{"formula": "trigonal PdPtTe2Se2", "sg": "P3m1", "case": "neutral Pt vacancy defect (Vac_Pt), 24-atom cell", "xc": "PBEsol", "mean outward shift of the defect site's first shell of neighbours [Å]": 0.099, "largest shift of a host atom [Å]": 0.206}
{"formula": "Al3InN4", "sg": "P-43m", "xc": "PBEsol", "density [g/cm³]": 4.512, "mean distance to the nearest neighbour [Å]": 1.939, "lattice constant a [Å]": 4.525, "mean distance from Al to its 4 nearest neighbours [Å]": 1.914, "mean distance from In to its 4 nearest neighbours [Å]": 2.110}
{"formula": "monoclinic Ca4Hf3ZrS12", "sg": "Pm", "case": "neutral S vacancy defect (Vac_S) (site 7 of 12), 40-atom cell", "xc": "PBE", "remark": "doubtful", "net spin moment of the cell [μB]": 0.326, "largest spin moment on one atom [μB]": 0.143}
{"formula": "fcc copper", "case": "neutral C interstitial defect (C_i), 27-atom cell, from the pure elements", "xc": "PET-OMAD-S (machine-learned potential)", "formation energy [eV]": 2.6}
{"formula": "Sn4S3Se", "sg": "Pm", "case": "sheet, 1 layer", "xc": "rev-vdW-DF2", "remark": "doubtful", "cleavage energy [J/m²]": 0.5}
{"formula": "(11-20) rhombohedral InGaPSb surface", "sg": "R3m", "case": "4.3 Å film", "xc": "PBE", "ionization energy [eV]": 5.2}
{"formula": "trigonal ordered Cd0.5Zn0.5Se", "sg": "P3m1", "xc": "PET-OMAD-S (machine-learned potential)", "volume [Å³ per atom]": 25}
{"formula": "orthorhombic InAu3O2", "sg": "Pmma", "xc": "revPBE", "density of states within about 0.4 eV of the Fermi level [states/eV per atom]": 0.179}
{"formula": "(100) orthorhombic LiCuS2 surface", "sg": "Pnnm", "case": "11.7 Å film", "xc": "PBEsol", "mean distance to the nearest neighbour [Å]": 2.290, "distance between the film's outermost nuclei [Å]": 10.99, "shortest distance between two atoms [Å]": 2.207}
{"formula": "hexagonal BN (boron nitride)", "sg": "P-6m2", "xc": "HSE06@PBE", "calculated widest gap near the Fermi level [eV]": 5.642, "calculated gap between filled and empty levels [eV]": 5.642, "experimental value": "optical gap = 6.04 eV (deep-UV cryogenic micro-photoluminescence of the exciton)"}
{"formula": "cubic CsRbScTlCl6", "sg": "F-43m", "xc": "PET-OMat-S+D3(BJ) (machine-learned potential)", "volume [Å³ per atom]": 33}
{"formula": "(100) monoclinic PdNi4 surface", "sg": "C2/m", "case": "10.8 Å film", "xc": "EAM (force field)", "surface energy [J/m²]": 1.8}